Calculated properties

r2SCAN+rVV10 run on SrGeF₆ [R-3] finished: magnetization M = 0.00 μB/atom
r2SCAN+rVV10 run on Hg₂GeSe₄ [I-4] finished: V/N = 26.4 Å^3/atom [observed: volume 25.93 Å³/atom (diffraction)]
Boltzmann equation in the hybrid HSE06 run on cobalt titanium oxide (CoTi₂O₅) [Cmcm], temperature: 300 (remark: without scattering by spins) finished: average lattice thermal conductivity at 300 K from the Boltzmann transport equation (HSE06) = 8.15 W/(m·K), lowest principal lattice thermal conductivity (LTC) at 300 K from an HSE06 phonon BTE calculation = 7.68 W/(m·K), highest-to-lowest directional ratio of lattice thermal conductivity κ_l at 300 K obtained by solving the BTE with HSE06 = 1.16 [observed: thermal conductivity 3.045 W/(m K) (polycrystal, 295 K, transient plane source)]
r2SCAN+rVV10 run on Pr4GeSbTe2 [P2/m] finished: K_0 = 61 GPa
r2SCAN with independent particles and HSE06's gap run on stannite Cu₂ZnGeS₄, gap: HSE06, wavelength: 589, thickness: 500 finished: polarization-dependent absorption edge shift = 0.34 eV, α(589 nm) = 3.18 per μm, maximum theoretical power conversion efficiency (PCE) of a solar absorber layer 500 nm thick = 26.5 %, ε_∞ (IPA) = 6.89 [observed: Cu2ZnGeS4 (phase not stated): electronic permittivity 6.3 (Sellmeier extrapolation to infinite wavelength, spectroscopic ellipsometry)]
G0W0 with spin-orbit coupling run on InAlN2 [Pna21] finished: computed band gap = 3.07 eV [observed: Al0.5In0.5N (alloy, wurtzite, P63mc): optical gap 2.56 eV (film, sputtered on sapphire, degenerate n-type 10^20-10^21 cm-3, Burstein-Moss shifted)]
r²SCAN run on MgCdO2 [R-3m] finished: hole effective mass in the heaviest direction = 2.10 mₑ, separation ΔE between the top valence band and the next lower band at the hole band edge = 1.23 eV, closest approach in energy of the top valence band to the next lower band around the VBM = 0.00 eV, magnitude of the exchange splitting of the valence band edge = 0.00 eV
r²SCAN run on BeAl2O4 [Pnma] finished: percentage of the positive CTE contribution offset by negative-Grüneisen modes at 300 K (r2SCAN) = 0.00 %, mean linear thermal expansion coefficient at 300 K within the full quasi-harmonic approximation (r2SCAN) = 5.8 10⁻⁶/K, mean linear CTE (300–1000 K) mismatch with 5 × 10⁻⁶/K (r2SCAN) = 2.99 10⁻⁶/K [observed: linear thermal expansion coefficient 6.3 10⁻⁶/K (alexandrite)]
r2SCAN+rVV10 run on Pb3SnTe4 [R-3m], (12-38) surface finished: surface formation energy = 0.39 J/m²
r²SCAN run on yttrium copper telluride (YCu₃Te₃) [R-3] finished: computed band gap = 0.89 eV [observed: YCu3Te3 (trigonal, P-3): band gap 0.72 eV (thermal gap from conductivity)]
Boltzmann equation in r2SCAN+U run on ZnNi9O10 [P-1] (remark: without scattering by spins) finished: lattice thermal conductivity anisotropy κ_max/κ_min at 300 K (r2SCAN+U, BTE) = 1.13, smallest principal value of the lattice thermal conductivity tensor at 300 K from the Boltzmann transport equation with r²SCAN+U = 19.70 W/(m·K), Tr(κ_ph)/3 at 300 K from the phonon Boltzmann equation at the r2SCAN+U level = 21.05 W/(m·K)
r2SCAN+rVV10 run on FeSi-type MnSi, (201) facet finished: electron work function = 4.52 eV
r²SCAN run on gadolinium yttrium oxide (Gd₃Y₁₃O₂₄) [P1] finished: min ω_opt(Γ) = 104 cm-1
HSE run on Sc3MoN4 [P-1] finished: magnetization M = 0.00 μB/atom
r²SCAN run on Nb2Te [C2/m] finished: ω_p,mid/ω_p,max (principal values) = 0.99, flat-surface absorptance averaged over the solar spectrum = 43 %, daylight transmittance at a film thickness of 10 nm = 21 %, plasmonic FOM (−Re ε/Im ε) at 633 nm = 0.00, R at 633 nm = 55 %, difference in %R between polarizations (λ = 633 nm) = 5 points
Boltzmann transport with scattering in proportion to the density of states (r2SCAN's bands fitted to HSE06's, with spin-orbit coupling) run on Y3AlO6 [Cmc21], temperature: 900, bands: hse06, doping: 21 finished: n-type Seebeck coefficient S (n = 10²¹ cm⁻³, T = 900 K, τ⁻¹ ∝ DOS) = 4 uV/K, thermoelectric power for 10²¹ holes/cm³ at 900 K assuming a relaxation time inversely proportional to the density of states = 129 uV/K